According to PET-OMAD-S (machine-learned potential), a freestanding sheet of MoSeTe (+3% uniaxial strain along a shortest lattice vector, other dimensions held) has a lowest q = 0 optical phonon frequency ν_opt (minus sign if imaginary) of 134.3 cm⁻¹.

At the MACE-MPA-0 (machine-learned potential) level, Hf3ZrO8 (No. 25) shows a mean atomic volume of 11.4 Å^3/atom.

At the hybrid DFT (HSE06) level, a freestanding sheet of ZrSnS4 shows an E_vac − E_VBM of 7.17 eV.

At the DFT (LDA) level, Y2ScInN4 (No. 8) (-1.5% uniaxial strain along [100]) shows a hole effective mass (harmonic mean over directions) of 0.588 m₀.

According to PBE+D3(BJ), ZrPtS2Se2 (No. 12) (+1% biaxial strain in the (100) plane) has a mean atomic volume of 21.1 Å^3/atom.

According to PBE0@PBE, W2Mo2SSe7 (No. 156) (-2.4% biaxial strain in the (0001) plane) has a computed VBM–CBM gap of 1.75 eV.

At the SevenNet-l3i5 (machine-learned potential) level, LuAl3O6 (No. 146) (+1.5% biaxial strain in the (11-20) plane) shows an E_strained − E_unstrained of 4.402 meV per atom and an average in-plane stress (σxx + σyy)/2 (tensile > 0) of 4.718 GPa.

According to BLYP, Pb2CGe (No. 156) (remark: doubtful: it includes the strain energy of another functional's geometry) has a formation energy from the elements of 0.96 eV atom⁻¹.

According to DFT (PBEsol), YbC6 (P63/mmc) has a cell parameter a of 4.324 angstrom, a volumetric mass density of 5.765 g cm⁻³, an average distance from each atom to its closest neighbor of 1.609 angstrom, a shortest Yb–neighbor distance in the first coordination shell of 2.614 angstrom and a first-shell Yb bond distance (max.) of 2.614 angstrom. Experiment gives it a = 4.32, c = 9.14 Å (stage-1 graphite intercalation compound, A-alpha-A-beta stacking).

According to HSE06@PBE, Ge3Si3N8 (No. 6) (+3% uniaxial strain along [100], other dimensions held) has a computed minimum direct band gap of 4.230 eV.

According to DFT (r2SCAN), ZnGeO3 (Pnma) has a formation energy from the elements of -1.71 eV atom⁻¹.

According to DFT (PBEsol), SnGe7Si4 (No. 156) (+3% biaxial strain in the (0001) plane) has a mean atomic volume of 23.9 Å^3/atom.

According to hybrid DFT (HSE06), monoclinic sodium hydroxide (No. 11) (+3% uniaxial strain along [010]) has a computed VBM–CBM gap of 4.76 eV.

According to SevenNet-l3i5 (machine-learned potential), Ba2SrTi3O9 (Cm) (remark: without LO-TO splitting) has an ω_max(Γ) of 754 cm⁻¹.

At the SevenNet-0+D3(BJ) (machine-learned potential) level, Cd4Si3GeN8 (No. 1) shows a bulk elastic modulus of 176 GPa.

According to DFT (r2SCAN), YScInN3 (No. 44) has a volumetric mass density of 6.228 g cm⁻³, an average distance from each atom to its closest neighbor of 2.298 angstrom, a cell parameter a of 3.322 angstrom, a lattice parameter b of 4.723 angstrom, a unit-cell parameter c of 9.879 angstrom and a mean distance d_avg of the 6 nearest atoms from the In site of 2.366 angstrom.

According to PET-OMat-S (machine-learned potential), Ta2SiGe (No. 47) has a lowest q = 0 optical phonon frequency ν_opt (minus sign if imaginary) of -98.33 cm⁻¹.

At the DFT (PBEsol) level, In2GaAlAs3P (No. 8) (+2.4% biaxial strain in the (001) plane, other dimensions held) (remark: doubtful: the gap is so narrow that the bands may be inverted) shows a hole effective mass (harmonic mean over directions) of 0.060 m₀.

According to optB86b-vdW, Ni2In3 (No. 164) (+1.5% biaxial strain in the (11-20) plane, other dimensions held) has an electronic DOS in a window of about ±0.2 eV centered on the Fermi energy of 0.338 states/eV per atom.

According to DFT (PBEsol), Sr2HfTiO6 (Fm-3m) (-2% biaxial strain in the (001) plane) (remark: doubtful) has an E_strained − E_unstrained of 13.94 meV per atom.

At the DFT (PBEsol) level, RuAg (No. 123) (remark: doubtful) shows a maximum site-projected spin moment of 0.154 μB.

At the DFT (PBE) level, Sc2GaN3 (No. 164) shows a Voigt–Reuss–Hill shear modulus of 103.7 GPa, a Young's modulus E in the Hill approximation of 265.2 GPa, a single-crystal elastic constant C11 of 392.4 GPa, a single-crystal elastic constant C12 of 123.2 GPa and a single-crystal elastic constant C13 of 89.54 GPa.

At the SCAN level, In2Al3P5 (No. 44) (+2% biaxial strain in the (100) plane, other dimensions held) shows a computed VBM–CBM gap of 1.56 eV.

According to DFT (PBE), alpha-quartz germanium dioxide has a mean atomic volume of 14.2 Å^3/atom. Measurements on it find a volume of 13.54 Å³/atom (298 K, diffraction).